compound & symmetry & case & measured & method & remark & result \\
\hline
CsCl-type TmCd & Pm$\bar{3}$m & - & volume = 24.21 Å³/atom (diffraction) & revPBE & - & volume 26 Å³ per atom \\
hausmannite (trimanganese tetraoxide) & - & - & volume = 11.22 Å³/atom (diffraction) & PBE & - & volume 11 Å³ per atom \\
Cs$_{2}$W$_{3}$O$_{9}$(TeO$_{3}$) & P6$_{3}$ & - & volume = 16.03 Å³/atom (296 K, diffraction) & r2SCAN+D3 & - & volume 16 Å³ per atom \\
NaGe$_{3}$P$_{3}$ & Pmc2$_{1}$ & - & optical gap = 2.06 eV (at an unstated temperature, by diffuse reflectance) & r2SCAN+D3 & - & calculated band gap 1.3 eV \\
NaSb & P2$_{1}$/c & - & band gap = 0.82 eV & vdW-DF2 & - & calculated least direct gap 0.48 eV \\
iridium(III) sulfide & Pbcn & - & - & optB88-vdW & - & calculated least direct gap 0.75 eV \\
calcium hexaboride & Pm$\bar{3}$m & - & a = 4.144 Å (CaB6 type) & vdW-DF2 & - & lattice constant a 4.158 Å \\
Ruddlesden-Popper Ba$_{2}$ZrS$_{4}$ & - & - & - & r2SCAN+rVV10 & - & energy of formation -2.2 eV per atom \\
BaCuTeF & P4/nmm & on the r2SCAN structure & band gap = 2.3 eV (298 K, bulk sample) & DD-r2SCANH with spin-orbit coupling & - & calculated least direct gap 2.07 eV \\
barium gadolinium niobate double perovskite & I4/m & - & a = 5.996, c = 8.515 Å (powder, 295 K, combined synchrotron X-ray and neutron Rietveld refinement) & r2SCAN & - & lattice constant a 5.992 Å; lattice constant c 8.561 Å \\
Na2Ti2As2O & I4/mmm & - & - & optB86b-vdW & - & longitudinal speed of sound 5.19 km/s; transverse speed of sound 2.77 km/s; Debye temperature 349 K \\
rock-salt silver bromide & - & - & zone-centre LO phonon = 138 cm⁻¹ (NaCl type) & PBE & - & highest phonon at Γ with LO-TO splitting 115 cm⁻¹; LO phonon at Γ 115 cm⁻¹ \\
BaFeSi$_{4}$O$_{10}$ & P4/ncc & - & - & B3LYP & in its own antiferromagnetic order & net moment 0.0 μB per atom \\
PbCl2-type stannous chloride & - & - & formation enthalpy = -325.1 kJ/mol (298 K) & rev-vdW-DF2 & - & energy of formation -1.2 eV per atom \\
tungsten tetrachloride & C2/m & - & a = 11.782, b = 6.475, c = 8.062 Å (single crystal, single-crystal X-ray diffraction, on the paper's own axes) & r2SCAN & - & lattice constant a 12.201 Å; lattice constant b 6.468 Å; lattice constant c 8.288 Å; cell angle β 130.68 degrees \\
chalcopyrite silver indium telluride & - & - & a = 6.42, c = 12.59 Å (chalcopyrite, 298 K) & PBEsol & - & lattice constant a 6.429 Å; lattice constant c 12.773 Å \\
dipotassium tungstate & C2/m & - & a = 12.39, b = 6.105, c = 7.56 Å (crystal structure determination, on the paper's own axes) & r2SCAN+D4 & - & lattice constant a 12.334 Å; lattice constant b 6.055 Å; lattice constant c 7.494 Å; cell angle β 115.59 degrees \\
Rb$_{5}$Li$_{6}$B$_{11}$O$_{22}$ & C2 & - & - & r2SCAN+rVV10 & - & cohesive energy 5.85 eV per atom \\
rock-salt europium telluride & - & - & zone-centre TO phonon = 102.3 cm⁻¹ (IR measurements) & r2SCAN0 & - & TO phonon at Γ 104 cm⁻¹ \\
B6O & R-3m & - & shear modulus = 203 GPa (ceramic, 298 K, with <1% boron, extrapolated to zero porosity), Young's modulus = 459 GPa (ceramic, 298 K, with <1% B2O3, extrapolated to zero porosity) & vdW-DF-cx & - & isotropic shear modulus 203 GPa; isotropic Young's modulus 468 GPa; isotropic Poisson's ratio 0.156; elastic constant C11 576 GPa; elastic constant C12 126 GPa; elastic constant C13 51.7 GPa \\
lawrencite (FeCl2) & R-3m & - & formation enthalpy = -342 kJ/mol (298 K) & revPBE & it relaxed far from the starting structure & energy of formation -0.7 eV per atom \\
BN & F-43m & - & zone-centre TO phonon = 1055 cm⁻¹ (cubic, polycrystal, Raman scattering) & r2SCAN-L & - & TO phonon at Γ 1018 cm⁻¹ \\
manganese phosphorus trisulfide & C2/m & - & - & PBE & - & energy of formation -0.4 eV per atom \\
CsCeCdSe$_{3}$ & Cmcm & - & volume = 32.91 Å³/atom (153 K, diffraction) & revPBE & - & volume 37 Å³ per atom \\
xenotime-type scandium phosphate & - & - & a = 6.571, c = 5.789 Å (xenotime (zircon-type) tetragonal, 300 K, powder XRD) & optB86b-vdW & - & lattice constant a 6.598 Å; lattice constant c 5.814 Å \\
perovskite RbMnF3 & Pm-3m & - & static permittivity = 7.1 (single crystal, infrared reflectivity at room temperature) & PBEsol+U & on the crystal relaxed again in that, with a U of 3.9 eV on Mn & static permittivity 9 \\
rock-salt chromium nitride & - & - & ordered moment = 2.4 μB (for Cr, in the orthorhombic phase below the Néel point, by neutron diffraction) & AM05 & - & spin moment of Cr 1.96 μB \\
zirconium trisulfide & P2$_{1}$/m & - & - & HSE06 & - & highest phonon at Γ with LO-TO splitting 559 cm⁻¹ \\
α-SnS & Pnma & - & SnS (Pnma): refractive index = 3.6 (single crystal, doped, infrared reflectivity) & r2SCAN+D3 & of the electrons alone, at long wavelengths & refractive index 3.51; birefringence 0.275 \\
B2 TmAu & - & - & - & PBEsol & - & energy of formation -0.9 eV per atom \\
honeycomb lithium iridate & - & - & - & r2SCANh & - & isotropic shear modulus 73.6 GPa; isotropic Young's modulus 188 GPa; isotropic Poisson's ratio 0.276; elastic constant C11 323 GPa; elastic constant C12 119 GPa; elastic constant C13 59.6 GPa \\
Cu2ZnSnSe4 & I-42m & - & volume = 22.93 Å³/atom (diffraction) & SCAN & - & volume 23 Å³ per atom \\